Task: estimate the DFT (LDA) result for SrBePH (space group P3m1, trigonal).
Answer: electron effective mass 0.87 mₑ

Q: What does PBE0 give for SrSe (space group R3m, rhombohedral) (same cell size and shape as SrS)?
A: The theoretical electronic band gap is 3.62 eV.
Experimentally, unstrained SrSe (NaCl type, Fm-3m) has an optical gap of 3.73 eV (300 K, absorption edge).

Task: estimate the DFT (r2SCAN) result for Rb<sub>2</sub>KInBr<sub>4</sub> (space group P2/m, monoclinic) (+2% [001] uniaxial strain).
Answer: longest In–X distance (X = first-shell neighbor) 3.365 angstrom and average strain perpendicular to the loading direction -0.739 %

Task: estimate the hybrid DFT (HSE06) result for TaZrCrMo<sub>3</sub> (space group R3m, rhombohedral).
Answer: G<sub>VRH</sub> 75.77 GPa, aggregate Young's modulus Y (VRH) 204.9 GPa, C11 347.8 GPa, C12 177.3 GPa, C13 173.4 GPa and C33 336.6 GPa

Q: What does DFT (LDA) give for MgCu<sub>6</sub>In (space group P-6m2, hexagonal)?
A: The formation energy is -0.03 eV atom⁻¹.

Q: What does TASK give for Cd<sub>4</sub>TeO<sub>3</sub> (space group P-43m, cubic)?
A: The theoretical electronic band gap is 0.00 eV.

Q: What does DFT (LDA) give for La<sub>4</sub>SeS<sub>3</sub>At<sub>4</sub> (space group Cm, monoclinic)?
A: The hole effective mass (harmonic mean over directions) is 0.634 mₑ.

Q: What does DFT (r2SCAN) give for fluorite-type CoSi2 (space group Fm-3m) (-3% uniaxial strain along [111])?
A: The a-axis lattice constant is 5.292 angstrom, the density ρ is 5.164 g/cc, the average nearest-neighbor distance is 2.267 angstrom, the distance from silicon to the closest atom in its first coordination shell is 2.267 angstrom, the longest Si–X distance (X = first-shell neighbor) is 2.300 angstrom and the average strain perpendicular to the loading direction is 0.832 %.
Experimentally, unstrained CoSi2 (CaF2 type, Fm-3m) has a = 5.37 Å. Experimentally, unstrained CoSi2 (cubic, Fm-3m) has a density of 5 g/cm³.

Task: estimate the DFT (r2SCAN) result for Hf<sub>2</sub>Mo<sub>3</sub>Pt (space group R-3m, rhombohedral) (remark: without LO-TO splitting).
Answer: ω<sub>max</sub>(Γ) 294 cm^-1

Task: estimate the DFT (r2SCAN) result for CaYPd<sub>4</sub>In<sub>2</sub> (space group P-6m2, hexagonal).
Answer: formation energy -0.81 eV atom⁻¹

Task: estimate the PET-OMat-S (machine-learned potential) result for AlZr<sub>3</sub> (space group P-6m2, hexagonal).
Answer: average volume per atom 21.9 Å³ per atom
In the lab, AlZr3 (Pm-3m) shows a volume of 21.18 Å³/atom (diffraction).

Q: What does DD-r²SCANH+SOC give for Ba<sub>3</sub>P<sub>2</sub>O<sub>8</sub> (space group R-3m, rhombohedral)?
A: The theoretical min. direct gap is 8.848 eV.

Q: What does DFT (r2SCAN) give for Ca<sub>2</sub>GaSbO<sub>6</sub> (space group C2/m, monoclinic)?
A: The lowest ω<sub>opt</sub>(Γ) (< 0 if imaginary) is 89.14 cm^-1.

Q: What does r²SCAN+SOC give for LaIn<sub>2</sub>BiTeS<sub>3</sub> (space group Pm, monoclinic)?
A: The LaIn<sub>2</sub>BiTe<sub>4</sub>–LaIn<sub>2</sub>BiS<sub>4</sub> mixing energy (P2/m endmembers as reference) is -20.88 meV/atom.

Task: estimate the DFT-PBEsol result for Hf<sub>2</sub>Sn (space group I4/mmm, tetragonal).
Answer: average volume per atom 21.2 Å³ per atom

Task: estimate the hybrid DFT (HSE06) result for BaZrWO<sub>6</sub> (space group P312, trigonal).
Answer: average volume per atom 15.9 Å³ per atom

Task: estimate the TM result for In4B2As3Sb3 (space group P3m1).
Answer: average volume per atom 25.9 Å³ per atom

Q: What does DFT (r2SCAN) give for In2Ga2AsSbP2 (space group Pm) (at 0.5 GPa) (remark: without LO-TO splitting)?
A: The ω<sub>max</sub>(Γ) is 358 cm^-1.

Task: estimate the MACE-MPA-0+D3(BJ) (machine-learned potential) result for Bi<sub>3</sub>AsS<sub>2</sub>Se<sub>4</sub> (space group Cm, monoclinic) (remark: without LO-TO splitting).
Answer: ω<sub>max</sub>(Γ) 254 cm^-1

Q: What does MS1 give for ZrNb2Si6 (space group C222)?
A: The electronic DOS in a window of about ±0.2 eV centered on the Fermi energy is 0.218 states/eV per atom.

Q: What does DFT (LDA) give for fluorite-type SrCl<sub>2</sub> (space group Fm-3m, cubic) (biaxially strained by -1.5% in the (001) plane)?
A: The average volume per atom is 25.7 Å³ per atom.
Experiment gives unstrained SrCl2 (Fm-3m) a volume of 28.23 Å³/atom (diffraction).

Task: estimate the hybrid DFT (HSE06) result for SrSe<sub>2</sub> (space group C2/c, monoclinic).
Answer: a-axis lattice constant 9.587 angstrom, b-axis lattice constant 4.756 angstrom, unit-cell parameter c 8.868 angstrom, density ρ 4.615 g/cc, average nearest-neighbor distance 2.655 angstrom and conventional-cell β 119.1 degrees

Task: estimate the PET-MAD-S 1.6 (machine-learned potential) result for HfTaCS (space group P-6m2).
Answer: formation energy -1.21 eV atom⁻¹

Q: What does RS-DDH give for ilmenite CdSnO3 (space group R-3) (+1.2% biaxial strain in the (10-10) plane)?
A: The theoretical electronic band gap is 3.23 eV.
Measurements on unstrained CdSnO3 (ilmenite, R-3) find a band gap of 3.07 eV.